Computed values

Crystal  Symmetry  System  Functional  Remark  Maximum site-projected spin moment [μB]  experimental value
manganese phosphorus trisulfide  C2/m  -  RPBE  not the ground state  4.193  ordered moment 4.43 μB (for Mn, by neutron diffraction)
BiGa2Cr9  Pmmm  -  PBE  -  0.000  -
Cr2La2SiO9  C2/m  -  PBE+U  -  2.470  -
CrCuSrF6  P-31c  -  PBE+U  -  2.960  -
Sb2Co2Al2O9  Pbam  -  PBE+U  -  0.000  -
MnHgSSe  Cm  (001) biaxial strain, ε = +3%  LDA  -  4.002  -
cubic perovskite potassium nickel trifluoride  Pm-3m  +1.2% uniaxial strain parallel to [110]  PBEsol+U  -  1.803  unstrained KNiF3 (perovskite, Pm-3m): ordered moment 1.9 μB (for Ni, neutron diffraction)
Mn2LiNaF7  Imm2  -  r2SCAN  -  4.430  -
Sn2FeMn5  Amm2  pressure: 15 GPa  AM05  -  1.605  -
VNiO3F2  Cmcm  -  r2SCAN  -  1.850  -
MgNi2F8  I422  -  r2SCAN  -  0.990  -
LiFePO4  Pnma  +1% biaxial strain in the (001) plane  WC  -  3.580  unstrained LiFePO4 (olivine, Pnma): ordered moment 3.8 μB (for Fe, neutron diffraction)
NbMnLiO4  P4322  -  PBEsol  not the ground state  3.947  -
Mn3Cd2O8  C2/m  -  r2SCAN  -  2.960  -
VZrHf2O8  Cmmm  -  r2SCAN+rVV10  -  0.994  -
iron metagermanate clinopyroxene  -  -  r2SCAN  -  3.660  -